## hcp Ta in P6_3/mmc
PET-MAD-S 1.6 (machine-learned potential) results
mean atomic volume: 18.5 Å³ per atom
observed: Ta (P-421m): volume = 18.34 Å³/atom (diffraction)

## Zr2V3W in R-3m
DFT-r2SCAN results
mean atomic volume: 17.0 Å³ per atom

## MnCo2Ga4 in P4/mmm
PET-OMat-S (machine-learned potential) results
ΔEf: -0.23 eV per atom

## YLuTa2S8 in P2/m, 2 + 2 superlattice
r²SCAN+D3(BJ) results
mean atomic volume: 22.6 Å³ per atom

## Y3GaN in Pm-3m
PET-MAD-S 1.6 (machine-learned potential) results
bulk modulus K: 94 GPa

## ScGaGeTe in P2/m, 1 + 1 superlattice
PET-OMat-S (machine-learned potential) results
mean atomic volume: 23.7 Å³ per atom

## A15 Ta3Sb
DFT-HSE06 results
DOS near EF (about ±0.4 eV): 0.360 states/eV per atom

## TaOF2 in P4/mmm
DFT-r2SCAN results
DOS near EF (about ±0.4 eV): 0.456 states/eV per atom

## ZrPdPtSi2 in I-4m2
PET-OMAD-S (machine-learned potential) results
c44: 73.20 GPa
Poisson's ratio from the Hill-averaged bulk and shear moduli: 0.347
isotropic aggregate VP: 5.185 km/s
transverse elastic wave velocity in the polycrystal: 2.509 km/s
Debye temperature (elastic): 336.0 K

## Ca2MgBeSb2H2 in P3m1, 1 + 1 superlattice
DFT-r2SCAN results
mean atomic volume: 20.0 Å³ per atom

## CrMoO4 in R3m, 1 + 1 superlattice
LDA (VWN) results
DOS near EF (about ±0.4 eV): 0.132 states/eV per atom

## Y2Fe2In in Cmmm
DFT-PBEsol results
calculated Eg: 0.00 eV